Calculated properties

orthorhombic Sn2PbBaO6 (Amm2)
functional: PET-OMAD-S+D3(BJ) (machine-learned potential)
remark: without LO-TO splitting
ω_max(Γ): 705 1/cm

tetragonal InLaBaO4 (I4mm)
functional: SevenNet-0 (machine-learned potential)
remark: without LO-TO splitting
ω_max(Γ): 595 1/cm

trigonal Mo2W (P-3m1), +3% axial strain in the [0001] direction
functional: PET-OMat-S (machine-learned potential)
remark: without LO-TO splitting
ω_max(Γ): 232 1/cm

cubic diamond (C)
functional: optB88-vdW
remark: without LO-TO splitting
ω_max(Γ): 1286 1/cm
experiment: highest zone-centre phonon 1332 cm⁻¹ (diamond, single crystal, Raman)

trigonal Cd2AsCl (P3m1), P = 1.5 GPa
functional: PBE+D3(BJ)
remark: without LO-TO splitting
ω_max(Γ): 214 1/cm

monoclinic PtZrS4 (C2/m), +1.6% uniaxial deformation along [001], cell otherwise fixed
functional: PET-OMAD-S+D3(BJ) (machine-learned potential)
remark: without LO-TO splitting
ω_max(Γ): 350 1/cm

tetragonal Re2Si (I4/mmm)
functional: PET-OMAD-S (machine-learned potential)
remark: without LO-TO splitting
ω_max(Γ): 350 1/cm

Cu2PbGeSe4 (I-4)
functional: PET-OMAD-S (machine-learned potential)
remark: without LO-TO splitting
ω_max(Γ): 233 1/cm

tetragonal NiTiSi2 (P4/mmm)
functional: MACE-MPA-0 (machine-learned potential)
remark: without LO-TO splitting
ω_max(Γ): 339 1/cm

trigonal Al2GaP2N (P3m1)
functional: DFT-PBE
remark: without LO-TO splitting
ω_max(Γ): 646 1/cm

tetragonal NbTaNa2O6 (P4/m)
functional: MACE-MPA-0 (machine-learned potential)
remark: without LO-TO splitting
ω_max(Γ): 880 1/cm

tetragonal YOCl, under +2.25% shear between [001] and [100]
functional: DFT-r2SCAN
remark: without LO-TO splitting
ω_max(Γ): 524 1/cm

Sn2Zn3As2O2 (I4/mmm)
functional: DFT-PBEsol
remark: without LO-TO splitting
ω_max(Γ): 484 1/cm

tetragonal TiPbO3, -0.8% axial strain in the [001] direction
functional: DFT-PBE
remark: without LO-TO splitting
ω_max(Γ): 747 1/cm
experiment: unstrained TiPbO3 (tetragonal perovskite, P4mm): highest zone-centre phonon 626.8 cm⁻¹ (ceramic, 300 K, unpolarised Raman)

CuAu-ordered Ga2SbAs (P-4m2)
functional: revTPSS
remark: without LO-TO splitting
ω_max(Γ): 230 1/cm

hexagonal SnWTe4 (P-6m2)
functional: DFT (LDA)
remark: without LO-TO splitting
ω_max(Γ): 232 1/cm

tetragonal CdTl2GeTe4 (I-42m), -1% axial strain in the [001] direction
functional: DFT-PBE
remark: without LO-TO splitting
ω_max(Γ): 206 1/cm

cubic Cs4SeS4 (P-43m)
functional: DFT-PBEsol
remark: without LO-TO splitting
ω_max(Γ): 280 1/cm

rhombohedral InCdScO4 (R3m), P = 10 GPa
functional: DFT-PBEsol
remark: without LO-TO splitting
ω_max(Γ): 638 1/cm

hexagonal BiAuSr (P63/mmc)
functional: DFT-PBE
remark: without LO-TO splitting
ω_max(Γ): 119 1/cm

InTe, nanosheet
functional: DFT (LDA)
remark: without LO-TO splitting
ω_max(Γ): 212 1/cm

hexagonal Ni3Mn3GeP2 (P-6)
functional: SevenNet-l3i5 (machine-learned potential)
remark: without LO-TO splitting
ω_max(Γ): 405 1/cm

trigonal In6PAs5 (P3m1), (0001) biaxial strain, ε = +1.2%
functional: GFN1-xTB (tight binding)
remark: without LO-TO splitting
ω_max(Γ): 333 1/cm

rhombohedral AlScMgO4 (R3m), (0001) biaxial strain, ε∥ = +1.5%, ε⊥ = 0
functional: DFT-PBE
remark: without LO-TO splitting
ω_max(Γ): 686 1/cm
experiment: unstrained AlScMgO4 (alloy, R-3m): highest zone-centre phonon 840 cm⁻¹ (polarised Raman scattering)

trigonal Ge5Si3 (P3m1), -3.6% axial strain in the [0001] direction
functional: PET-OMat-S (machine-learned potential)
remark: without LO-TO splitting
ω_max(Γ): 465 1/cm

hexagonal VN (P-6m2), in the TaN lattice
functional: PET-OMAD-S (machine-learned potential)
remark: without LO-TO splitting
ω_max(Γ): 415 1/cm

LiBr, nanosheet, biaxial in-plane strain ε = +1.6%
functional: DFT-PBEsol
remark: without LO-TO splitting
ω_max(Γ): 328 1/cm

beta-Zr2N2S
functional: DFT (LDA)
remark: without LO-TO splitting
ω_max(Γ): 642 1/cm

monoclinic Ge3Si3N8 (Cc)
functional: PET-OMAD-S (machine-learned potential)
remark: without LO-TO splitting
ω_max(Γ): 971 1/cm

hexagonal HgKSb (P63/mmc)
functional: DFT-PBE
remark: without LO-TO splitting
ω_max(Γ): 120 1/cm

Al4P2AsSb (Pmm2), +1.5% uniaxial strain along [100], other dimensions held
functional: DFT-PBE
remark: without LO-TO splitting
ω_max(Γ): 383 1/cm

monoclinic GeSi5N8 (Pm), (100) biaxial strain, ε = -1.2%
functional: DFT-r2SCAN
remark: without LO-TO splitting
ω_max(Γ): 1081 1/cm